First-principles data

ordered Sn0.2Si0.8C (P3m1, No. 156), +1.6% biaxial strain in the (0001) plane; LDA; volume 11.4 Å³/atom
ScMg2TaO6 (Pmm2, No. 25); LDA; mean electron mass 0.48 m_e
boron subphosphide (R-3m, No. 166), +2% biaxial strain in the (10-10) plane; GGA-PBEsol; lattice constant c 12.03 Å; density 2.538 g/cm³; mean distance to the nearest neighbour 1.779 Å; shortest distance from P to its first shell of neighbours 1.910 Å; longest distance from P to its first shell of neighbours 1.934 Å; strain normal to the (10-10) plane -0.685 %; vs measured: unstrained B6P (rhombohedral, R-3m): a = 5.992, c = 11.861 Å (ceramic, hexagonal setting, powder X-ray diffraction); unstrained B6P (boron carbide type, R-3m): density = 2.599 g/cm³ (300 K, pycnometric)
GaB2As3 (Imm2, No. 44), +1% biaxial strain in the (001) plane; PET-OMat-S (machine-learned potential) (remark: without LO-TO splitting); top optical phonon 612 cm-1
TiNbRu4 (F-43m, No. 216); LDA (remark: doubtful); energy of formation -0.07 eV/atom
GaAlO3 (Cm, No. 8); HSE06@PBE; calculated band gap 5.06 eV; vs measured: GaAlO3 (alloy, R-3c): band gap = 6.45 eV (film, XPS energy-loss onset)
MgCd3Zn2Te6 (P3m1, No. 156), +1% biaxial strain in the (0001) plane; GGA-PBEsol; energy relative to the unstrained cell 1.425 meV/atom; mean in-plane stress, positive in tension 0.768 GPa
Ge7S3Se4 (R3m), R3m order with 14% unlike pairs; GGA-PBE; energy of formation -0.26 eV/atom
bcc lanthanum; r²SCAN; lattice constant a 4.256 Å; density 5.984 g/cm³; mean distance to the nearest neighbour 3.686 Å; shortest distance from La to another atom 3.686 Å; vs measured: a = 4.26 Å (high-temperature phase above 887 °C), density = 5970 kg/m³ (γ, bcc, high-temperature phase, stable above 868 C)
h-boron nitride, at 3 GPa; LDA (VWN); calculated band gap 3.07 eV; vs measured: BN (hexagonal, P63/mmc) at ambient pressure: band gap = 5.9 eV
LiCd (Pm-3m, No. 221), at 1 GPa; CHGNet 0.3.0 (machine-learned potential); elastic constant C11 31.85 GPa; elastic constant C12 35.02 GPa; elastic constant C44 9.10 GPa
copper cobaltite (R3m, No. 160); GGA-PBEsol; lattice constant a 5.646 Å; lattice constant c 14.11 Å; density 6.278 g/cm³; mean distance to the nearest neighbour 1.888 Å; shortest distance from Cu to its first shell of neighbours 1.922 Å; longest distance from Cu to its first shell of neighbours 2.000 Å
Li4CoZnIn2 (R3m, No. 160), +1.6% biaxial strain in the (10-10) plane; WC; volume 15.7 Å³/atom
AuCrO2 (C2/m, No. 12); revTPSS; largest spin moment on one atom 2.717 μB
HfSiO4 (P2); GGA-PBE (remark: doubtful: it includes the strain energy of another functional's geometry); energy of formation -3.06 eV/atom; vs measured: HfSiO4 (hafnon (zircon structure), I41/amd): formation enthalpy = -2050.6 kJ/mol (298 K, drop solution calorimetry)
Ac2ZnSn (Fm-3m, No. 225), -1% biaxial strain in the (001) plane; GGA-PBEsol; lowest optical phonon at the zone centre (negative if imaginary) 85.42 cm⁻¹